First-principles data

We ran SevenNet-l3i5 (machine-learned potential) on CrRu2Pb [R-3m, #166] and found that its formation energy from the elements is 0.27 eV atom⁻¹. When Ta4Nb3W [P4/mmm] is calculated with PET-OMat-S (machine-learned potential), the frequency of the lowest Γ-point optical mode (negative values denote imaginary frequencies) is 34.94 cm-1. When Pd5Sn [R32, #155] is calculated with SCAN+rVV10, the computed band gap is 0.00 eV. We ran HSE06+BSE on ordered Sn0.5Si0.5O2 [I-4, #82] and found that its Eb^exc of the direct-exciton ground state is 1.695 eV, its lowest optically allowed excitonic transition energy is 4.018 eV and its n(589 nm) with excitonic effects is 1.643. We ran EAM (force field) on Ta3NiPt [Fmm2] and found that its volume per atom is 16.1 Å³ per atom. We ran DFT (PBEsol) on YAsTe [P4/nmm, #129] (P = 1.5 GPa) (remark: without LO-TO splitting) and found that its maximum zone-center phonon frequency (no LO-TO splitting) is 201 cm-1. We ran HSE06 hybrid DFT on BaSrIn [F-43m, #216] (remark: without LO-TO splitting) and found that its maximum zone-center phonon frequency (no LO-TO splitting) is 91 cm-1. We ran rMGGAC on In2AlGaN3Sb [Cm] (remark: doubtful) and found that its density of states within about 0.2 eV of the Fermi energy is 0.211 states/eV per atom. When Ti3Ru [Cmcm, #63] is calculated with HSE06 hybrid DFT (remark: without LO-TO splitting), the maximum zone-center phonon frequency (no LO-TO splitting) is 335 cm-1. When Sn3C [R-3m] is calculated with LDA (VWN), the computed band gap is 0.00 eV. We ran r2SCAN meta-GGA on InGaBAlP4 [Pm, #6] (remark: without LO-TO splitting) and found that its maximum zone-center phonon frequency (no LO-TO splitting) is 623 cm-1. When ScVO4 [Cmcm] is calculated with HSE06 hybrid DFT, the bulk modulus B0 is 93 GPa. As measured, ScVO4 (zircon, I41/amd) has a bulk modulus of 178 GPa (300 K, high-pressure powder XRD).